We ran SevenNet-0 (machine-learned potential) on Ta3NbW2 [P4/mmm, #123] and found that its shear modulus (VRH average) is 37.63 GPa, its Hill-averaged Young's modulus is 107.2 GPa, its second-order elastic constant C11 is 291.0 GPa, its second-order elastic constant C12 is 216.5 GPa, its second-order elastic constant C13 is 211.5 GPa and its second-order elastic constant C33 is 285.9 GPa.
When In2GaAlP4 [P-4m2, #115] is calculated with GGA-PBEsol (remark: doubtful), the static relative permittivity is 13.0.
When TiNiSb [P6_3mc, #186] is calculated with r2SCAN+rVV10, the formation energy is -0.52 eV atom⁻¹.
We ran r2SCAN+D3(BJ)-ATM on Nb5Mo3 [P4/mmm, #123] and found that its V/N is 16.8 Å3/atom.
When CsCl-type YAg is calculated with PET-OMAD-S (machine-learned potential), the bulk elastic modulus is 68 GPa. Experimentally, YAg (Pm-3m) has a bulk modulus of 70.1 GPa (single crystal, from measured single-crystal elastic constants).
When MgIn2Hf3Ir6 [Immm, #71] is calculated with GGA-PBEsol, the vL (polycrystal) is 4.601 km s⁻¹, the transverse elastic wave velocity in the polycrystal is 2.460 km s⁻¹ and the Debye temperature derived from elastic moduli is 322.2 K.
We ran DFT-LDA on Na2Ca2AsP [P-4m2, #115] and found that its V/N is 25.4 Å3/atom.
We ran r2SCAN+SOC on GaGe2Bi [I-42d, #122] and found that its density of electronic states g(E) within roughly 0.2 eV on either side of the Fermi level is 0.071 states/eV per atom.
We ran PET-OMat-S (machine-learned potential) on Cu6InSb [P-6m2, #187] and found that its V/N is 14.6 Å3/atom.
When Cd2Sn2S3Se [Cm] is calculated with GGA-PBEsol, the crystal density is 5.567 g/cm^3, the mean nearest-neighbor separation is 2.571 Å, the lattice constant a is 15.16 Å, the b-axis lattice constant is 3.982 Å, the c-axis length is 6.358 Å and the lattice parameter β (conventional cell) is 97.79 degrees.
We ran HSE06 hybrid DFT on WMo5 [Cmmm, #65] and found that its V/N is 15.5 Å3/atom.
We ran PBEsol+SOC on HfNbC2 [R3m, #160] and found that its calculated energy gap is 0.00 eV.
When BaCaAu2Bi2 [P-3m1, #164] is calculated with PET-MAD-S 1.6 (machine-learned potential), the formation energy is -0.85 eV atom⁻¹.
When CsNaMg2Sb2 [P4mm, #99] is calculated with GGA-PBEsol (remark: doubtful), the average high-frequency dielectric constant is 8.533, the Tr(κL)/3 at room temperature is 1.353 W/(m K), the phonon thermal conductivity perpendicular to the c-axis at room temperature is 1.825 W/(m K), the c-axis κ_lat at room temperature is 0.409 W/(m K), the κl,avg (300 K, no isotope scattering) is 1.369 W/(m K) and the isotropically averaged refractive index n(λ → ∞) is 2.921.
We ran HISS on wurtzite GaAs (+4.5% shear strain between [0001] and [11-20]) and found that its calculated direct band gap is 1.690 eV, its strain energy Es is 6.134 meV atom⁻¹ and its shearing stress (τ) is 1.944 GPa. Experiment gives unstrained GaAs (ZnS type, F-43m) a band gap of 1.35 eV (298 K).
When Zn3Se2Te [Imm2, #44] is calculated with OFR2, the V/N is 24.1 Å3/atom.